Simulation summary

formula & space group & case & method & result & measured \\
\hline
YAl$_3$O$_6$ & Cm, #8 & - & GGA-PBE & lattice constant a 12.45 Å; b-axis lattice constant 3.139 Å; unit-cell parameter c 5.920 Å; ρ$_{calc}$ 3.895 g/cc; ⟨d$_{NN}$⟩ 1.843 Å; average distance d$_{avg}$ from Y to the 6 nearest atoms 2.228 Å & - \\
rutile germanium dioxide & - & substitutional Ga impurity at the Ge site, site fraction 1/8 & GGA-PBEsol & lattice constant a 4.445 Å; unit-cell parameter c 2.897 Å; mean dopant–neighbour distance over the 6 closest atoms 1.952 Å; relative variation of the volume per atom 1.211 % & - \\
Cs$_2$SnBrI$_5$ & I4mm, #107 & substitutional Sb impurity at the Sn site, site fraction 1/4 & r²SCAN & lattice constant a 8.307 Å; unit-cell parameter c 11.68 Å; mean dopant–neighbour distance over the 6 closest atoms 2.894 Å; relative variation of the volume per atom -0.180 % & - \\
hafnium carbide (HfC) & I4/mmm, #139 & substitutional B impurity at the C site, doped at 1 in 16, biaxially strained by -0.8% in the (001) plane & GGA-PBE & lattice constant a 3.260 Å; unit-cell parameter c 4.677 Å; mean dopant–neighbour distance over the 6 closest atoms 2.349 Å; relative variation of the volume per atom 0.306 % & - \\
MoNbSe$_4$ & P$\bar{6}$m2, #187 & substitutional Cl impurity at the Se site (next to 3 Nb), 6.25% Cl doping & rev-vdW-DF2 & lattice constant a 3.363 Å; unit-cell parameter c 12.92 Å; mean dopant–neighbour distance over the 3 closest atoms 2.566 Å; relative variation of the volume per atom -0.479 % & - \\
W$_7$Mo & P$\bar{4}$m2, #115 & - & r²SCAN & lattice constant a 5.065 Å; unit-cell parameter c 5.043 Å; ρ$_{calc}$ 17.75 g/cc; ⟨d$_{NN}$⟩ 2.601 Å; average distance d$_{avg}$ from Mo to the 14 nearest atoms 2.940 Å & - \\
CaCu$_2$Si$_2$ & I4/mmm, #139 & - & GGA-PBE & lattice constant a 4.066 Å; unit-cell parameter c 9.882 Å; ρ$_{calc}$ 4.540 g/cc; ⟨d$_{NN}$⟩ 2.534 Å; smallest interatomic separation 2.375 Å & a = 4.04, c = 10 Å \\
Cu$_{12}$AlZnBi$_2$ & P$\bar{6}$m2, #187 & substitutional Pb impurity at the Bi site, 16.7% Pb doping & GGA-PBEsol & lattice constant a 5.461 Å; unit-cell parameter c 8.434 Å; mean dopant–neighbour distance over the 12 closest atoms 2.708 Å; relative variation of the volume per atom -0.546 % & - \\
GeSi$_4$ & R3m, #160 & - & GGA-PBEsol & lattice constant a 3.873 Å; unit-cell parameter c 47.41 Å & - \\
InGa2SbAs2 & P3m1 & - & GGA-PBEsol & lattice constant a 4.217 Å; unit-cell parameter c 10.34 Å & - \\
1T-nickel ditelluride & P$\bar{3}$m1, #164 & substitutional Mn impurity at the Ni site, site fraction 1/9 & GGA-PBEsol & lattice constant a 3.852 Å; unit-cell parameter c 5.177 Å; relative variation of the volume per atom 1.290 % & - \\
manganese ditelluride (MnTe$_2$) & - & (001) thin film, ~8 Å thick & GGA-PBE & lattice constant a 7.720 Å; b-axis lattice constant 7.720 Å; ⟨d$_{NN}$⟩ 2.639 Å; height difference Δz between the highest and lowest atoms 5.493 Å & - \\
carbon (C) & Fmmm, #69 & substitutional B, site fraction 1/64 & r2SCAN+rVV10 & lattice constant a 2.462 Å; b-axis lattice constant 4.262 Å; unit-cell parameter c 6.737 Å; mean dopant–neighbour distance over the 3 closest atoms 1.481 Å; relative variation of the volume per atom 0.871 % & - \\
TiVGeSi$_3$ & C2, #5 & - & GGA-PBE & lattice constant a 4.766 Å; b-axis lattice constant 8.248 Å; unit-cell parameter c 4.887 Å; ρ$_{calc}$ 5.057 g/cc; ⟨d$_{NN}$⟩ 2.531 Å; lattice angle β of the conventional cell 119.0 ° & - \\
α-aluminum hydride & - & - & GGA-PBE & lattice constant a 4.475 Å; unit-cell parameter c 11.83 Å; ρ$_{calc}$ 1.457 g/cc; ⟨d$_{NN}$⟩ 1.723 Å; smallest interatomic separation 1.723 Å & a = 4.449, c = 11.804 Å (α), density = 1.48 g/cm³ \\
Sn$_2$GeSSe$_5$ & - & substitutional Bi impurity at the Sn site (next to 2 S and 4 Se) in a sheet, site fraction 1/6 & r²SCAN & lattice constant a 3.758 Å; b-axis lattice constant 19.52 Å; height difference Δz between the highest and lowest atoms 3.310 Å; mean dopant–neighbour distance over the 6 closest atoms 2.798 Å; per-atom area change ΔA/A$_0$ 1.134 % & - \\